{"compound": "tetragonal NaAgC2", "space_group": "#123", "method": "LDA", "electron effective mass m* [m₀]": 0.32}
{"compound": "orthorhombic PdF4", "space_group": "#43", "method": "PBEsol", "atomic volume [A^3/atom]": 12.8, "experiment": "volume 12.57 Å³/atom (diffraction)"}
{"compound": "monoclinic BiSbSe2Te", "space_group": "#11", "system": "at p = 2 GPa", "method": "rVV10", "lowest optical phonon frequency at Γ (imaginary shown as negative) [cm⁻¹]": 38.56}
{"compound": "orthorhombic Sr3Ga2SnGe", "space_group": "#44", "method": "HSE06", "lowest optical phonon frequency at Γ (imaginary shown as negative) [cm⁻¹]": 53.18}
{"compound": "orthorhombic As2Se3", "space_group": "#62", "method": "r2SCAN+rVV10", "lowest optical phonon frequency at Γ (imaginary shown as negative) [cm⁻¹]": 10.72}
{"compound": "orthorhombic TaTi3Si4", "space_group": "#25", "method": "HSE06", "theoretical E_gap [eV]": 0.00}
{"compound": "Ti3NbAl4", "space_group": "C2/m", "method": "PET-OMAD-S (machine-learned potential)", "remark": "without LO-TO splitting", "ω_max(Γ) [cm⁻¹]": 332}
{"compound": "rhombohedral CaAg4P2", "space_group": "#166", "method": "MACE-MPA-0 (machine-learned potential)", "atomic volume [A^3/atom]": 19.1}
{"compound": "rhombohedral Ge5SSe2Te2", "space_group": "#160", "system": "+1% equibiaxial strain in (0001)", "method": "r2SCAN", "length of lattice vector a [angstrom]": 4.044, "c [angstrom]": 52.89, "mass per unit volume [g/cm3]": 5.377, "⟨dNN⟩ [angstrom]": 2.695, "shortest Te–neighbor distance in the first coordination shell [angstrom]": 2.781, "first-shell Te bond distance (max.) [angstrom]": 3.275}
{"compound": "cubic BaFeO3", "method": "PBEsol", "total magnetic moment per atom [μB per atom]": 0.70, "experiment": "saturation moment per atom 0.7 μB (cubic perovskite, powder, in a saturating field, magnetisation)"}
{"compound": "orthorhombic Ag3Al", "space_group": "#44", "method": "HSE06", "ΔEf [eV per atom]": -0.06}
{"compound": "trigonal Hg3Se2Te", "space_group": "#156", "method": "PBEsol", "elastic tensor component C44 [GPa]": 12.02, "νH": 0.368, "vL (polycrystal) [km s⁻¹]": 2.878, "transverse sound velocity vt of the polycrystalline aggregate [km s⁻¹]": 1.316, "Debye temperature from elastic constants [K]": 140.8}